First-principles data

Formula & Symmetry & Case & Theory & Result & lab value \\
\hline
Cs2LiCeBr6 elpasolite & - & - & DFT (r2SCAN) & mean atomic volume 35.8 Å³/atom & - \\
MgHgSn2F6 & C2/c & - & hybrid DFT (HSE06) & calculated smallest direct band-gap energy E_g,dir 3.57 eV & - \\
Cs2AuBi & P-3m1, no. 164 & - & r2SCAN+rVV10 & total magnetic moment per atom 0.00 μB per atom & - \\
SrCaMn2O6 & C222_1, no. 20 & pH: 7 & a Pourbaix diagram (r2SCAN+U, with tabulated energies of ions and oxides) & ΔG_pbx (pH 7, 1.23 V) 0.18 eV per atom; atomic fraction lost to dissolution or gas evolution at pH 7 and 1.23 V (excluding O and H) 50 %; volume ratio of oxygen-containing solid products to the parent phase at pH 7 and 1.23 V 0.5 & - \\
A-type gadolinium oxide & - & - & DFT (r2SCAN) & largest local moment 6.84 μB; saturation magnetization 0.00 T; energy gain of the FM state over the most stable alternative spin configuration -5 meV per magnetic atom & - \\
shandite Co3InSnS2 & - & - & hybrid DFT (HSE06) & calculated band gap 0.72 eV & - \\
CaCuN & P4/mmm & - & DFT (r2SCAN) & D_calc 4.26 g cm⁻³; decomposition energy ΔE_d (compound minus competing phases) 89 meV atom⁻¹; atomization energy per atom 4.16 eV per atom; electronic density of states at the Fermi level N(E_F) 0.15 per eV per atom & - \\
LiTaSiO5 & Cc & - & DFT (r2SCAN) & mean atomic volume 12.0 Å³/atom & LiTaSiO5 (P21/c): volume 11.91 Å³/atom (diffraction) \\